Computed values

Q: What does hybrid DFT (HSE06) give for β-Sn?
A: The cell volume per atom is 27 Å³ per atom.
Experimentally, it has a volume of 27.06 Å³/atom (298 K, diffraction).

Q: What does DFT-PBEsol give for CsAuTe₃ in C2/c (remark: doubtful)?
A: The average high-frequency dielectric constant is 16.73 and the directionally averaged long-wavelength refractive index is 4.090.